{"compound": "monoclinic zirconium(IV) oxide", "space_group": "P2_1/c, No. 14", "system": "(0 1 0) face, 5.2 Å film", "lab value": "ZrO2 (phase not stated): electron affinity 2.4 eV", "method": "LDA", "conduction band minimum below the vacuum level [eV]": 1.9}
{"compound": "Li2HOI", "space_group": "Pnma, No. 62", "system": "(0 0 1) face, 9.9 Å film", "method": "HSE06", "E_vac − E_VBM [eV]": 6.5}
{"compound": "corundum (aluminum(III) oxide)", "lab value": "volume 8.47 Å³/atom (diffraction)", "method": "rigid-ion Morse (force field)", "mean atomic volume [Å³ per atom]": 8}
{"compound": "Zn3SSe2", "space_group": "P63mc", "system": "neutral Zn vacancy (next to 4 Se), 36-atom cell", "method": "PBE+D3(BJ)", "remark": "doubtful", "total magnetic moment per cell [μB]": 0.311, "largest atomic spin magnetic moment [μB]": 0.080}
{"compound": "Ga2AlAs3", "space_group": "Imm2, No. 44", "system": "point defect Te_As (next to 1 Al and 3 Ga), under +0.75% of biaxial strain in the (001) plane, 1 in 15", "method": "LDA", "remark": "doubtful: it includes the strain energy of another functional's geometry", "ΔE_sub [eV]": 0.9}
{"compound": "RuCoSi2", "space_group": "P2_1, No. 4", "system": "(1 0 0) face, 9.2 Å film", "method": "r²SCAN", "remark": "doubtful", "E_vac − E_F [eV]": 4.4}
{"compound": "4H-SiC", "space_group": "P63mc", "system": "Ga substituting for Si (site 1 of 2), 1 in 16", "method": "r²SCAN", "ΔE_sub [eV]": 2.6}
{"compound": "Ga2NP", "space_group": "Pmn2_1, No. 31", "system": "(1 0 0) face, 7.0 Å film", "method": "PBE+D4", "remark": "doubtful: it includes the strain energy of another functional's geometry", "surface energy per unit area [J/m2]": 0.8}
{"compound": "InGa3S4", "system": "free-standing 2D crystal", "method": "PBEsol", "highest Γ-point phonon frequency of the simulation cell [cm^-1]": 355.5, "mixing energy relative to isostructural GaS and InS sheets [meV per atom]": 18.02}
{"compound": "Ge3Si3N8", "space_group": "Imm2, No. 44", "system": "point defect S_N (site 4 of 4), 1 in 16", "method": "PBE+D3(BJ)", "remark": "doubtful: it includes the strain energy of another functional's geometry", "ΔE_sub [eV]": 3.6}
{"compound": "CoNiSi4", "space_group": "C2/m, No. 12", "system": "(1 0 0) face, 12.4 Å film", "method": "PBE", "E_vac − E_F [eV]": 4.9}
{"compound": "Sc4Sb4Se8TeS3", "system": "free-standing 2D crystal", "method": "PBEsol", "remark": "doubtful: the cell and its end members may not have kept one structure", "mixing energy relative to isostructural ScSbSe2Te and ScSbSe2S sheets [meV per atom]": -1.296}
{"compound": "Ni2PAs", "space_group": "C2/m, No. 12", "system": "(0 1 0) face, 8.7 Å film", "method": "PBEsol", "surface energy per unit area [J/m2]": 1.2}
{"compound": "Sb4Se3Te3", "space_group": "Pm, No. 6", "system": "free-standing 2D crystal, 2 layers", "method": "PBE+D3(BJ)", "⟨d_NN⟩ [Å]": 2.878, "z_max − z_min of the atomic positions [Å]": 17.08, "average interlayer spacing [Å]": 9.741}
{"compound": "CsKTl2O2", "space_group": "P-1", "method": "PBEsol", "mean atomic volume [Å³ per atom]": 26}
{"compound": "RhCo", "space_group": "C2/m, No. 12", "method": "PBEsol", "a [Å]": 9.409, "unit cell dimension b [Å]": 2.622, "c-axis lattice parameter [Å]": 4.461, "density [g/cm3]": 11.04, "⟨d_NN⟩ [Å]": 2.529, "conventional unit-cell parameter β [°]": 117.8}
{"compound": "GaAl3N4", "space_group": "Pm, No. 6", "system": "point defect Si_Al (site 1 of 3), 1 in 12", "method": "r²SCAN", "ΔE_sub [eV]": 3.4}
{"compound": "Si2CGe", "space_group": "P-4m2, No. 115", "system": "(1 0 0) face, 12.2 Å film", "method": "PBE+D3(BJ)", "N(E) within ~0.2 eV of E_F [states/eV per atom]": 0.134}
{"compound": "Ni3Pb2S2", "space_group": "R-3m", "lab value": "volume 17.51 Å³/atom (diffraction)", "method": "r²SCAN", "mean atomic volume [Å³ per atom]": 18}
{"compound": "PdNi3Si4", "space_group": "P2_1/m, No. 11", "system": "neutral point defect V_Ni (site 1 of 3), 32-atom cell, from the pure elements", "method": "PBE", "ΔE_f [eV]": 1.8}
{"compound": "alpha-elemental tantalum", "system": "neutral point defect H_i, 32-atom cell, from the pure elements", "method": "PBEsol", "ΔE_f [eV]": -0.5}
{"compound": "CoNiGeSi", "space_group": "Pmn2_1, No. 31", "system": "(0 1 0) face, 10.6 Å film", "method": "PBE", "surface energy per unit area [J/m2]": 2.0}
{"compound": "Si3Ge5", "space_group": "P-43m, No. 215", "method": "revTPSS", "alloy formation energy referenced to the Fd-3m phases of germanium and silicon [meV per atom]": 26.89}
{"compound": "ferroselite (iron diselenide)", "system": "(0 1 0) face, 11.6 Å film", "method": "PBE", "remark": "doubtful", "E_vac − E_F [eV]": 4.9}
{"compound": "Ti5Ge3", "space_group": "P63/mcm", "system": "neutral Ti vacancy (8-fold site), 32-atom cell, Ti-rich", "method": "SevenNet-0 (machine-learned potential)", "ΔE_f [eV]": 1.8}
{"compound": "Ge3Si", "space_group": "Pmn2_1, No. 31", "system": "point defect In_Si, 1 in 8", "method": "PBEsol", "a [Å]": 3.968, "unit cell dimension b [Å]": 6.572, "c-axis lattice parameter [Å]": 6.858, "avg. dopant–NN distance (4 neighbors) [Å]": 2.567, "volumetric strain based on volume per atom [%]": 1.772}
{"compound": "WGeSi", "space_group": "Cmcm", "method": "LDA", "mean atomic volume [Å³ per atom]": 14}
{"compound": "Cd2SnGeO6", "space_group": "R3, No. 146", "method": "MACE-MPA-0 (machine-learned potential)", "mean atomic volume [Å³ per atom]": 12}
{"compound": "RuCo3Ni2", "space_group": "P3m1", "system": "(11-20) surface, 6.3 Å film", "method": "PBEsol", "⟨d_NN⟩ [Å]": 2.377, "slab thickness between the outermost nuclei [Å]": 5.130, "minimum atomic pair distance r_min [Å]": 2.334}
{"compound": "YN (yttrium(III) nitride)", "system": "(001)-oriented slab, about 15 Å thick", "method": "PBE0@PBE", "computed E_g (direct) [eV]": 1.855}
{"compound": "Sn3PbO4", "space_group": "I4mm, No. 107", "method": "LDA", "mean atomic volume [Å³ per atom]": 17}
{"compound": "In2AlAs3", "space_group": "Cm, No. 8", "method": "PBEsol", "a [Å]": 7.278, "unit cell dimension b [Å]": 12.60, "c-axis lattice parameter [Å]": 4.201, "density [g/cm3]": 5.084, "⟨d_NN⟩ [Å]": 2.514, "average distance from Al to its 4 nearest neighbors [Å]": 2.470}